DFT results

## YIn3GaN5 (space group R3m)
SOGGA results
computed E_g: 0.28 eV

## InGaAl3N5 (space group Imm2)
r²SCAN results
computed E_g: 2.18 eV

## Ba2PbSrO4 (space group P4/mmm)
GW (G0W0@HSE06) results
computed E_g: 2.52 eV

## K2AlGaSe4 (space group I-4)
HSE results
computed E_g: 3.23 eV

## AlB3P3As (space group Pm)
HSE results
computed E_g: 0.98 eV

## Mo2SSeTe2 (space group R3m), +1.2% biaxial strain in the (0001) plane
revPBE0 results
computed E_g: 1.43 eV

## CaPdO3 (space group Cmcm)
HSE results
computed E_g: 2.44 eV

## chalcopyrite ZnSnN2 (space group I-42d), -1% uniaxial strain along [001]
DFT-LDA results
remark: doubtful: the gap is so narrow that the bands may be crossed or inverted
computed E_g: 0.06 eV

## ordered In0.2Al0.8Sb (space group Imm2), biaxially strained by +3% in the (001) plane, cell otherwise fixed
r²SCAN results
computed E_g: 1.07 eV

## MgZn2O3 (space group I4/mmm)
GGA-PBEsol results
computed E_g: 1.56 eV
experiment: MgZn2O3 (alloy, P63mc): band gap = 3.99 eV (film, optical transmission)

## Ga3AlP3N (space group Pmm2)
HSE results
computed E_g: 0.61 eV

## Fe6IrRh2Au3 (space group C2/m)
HSE results
computed E_g: 0.00 eV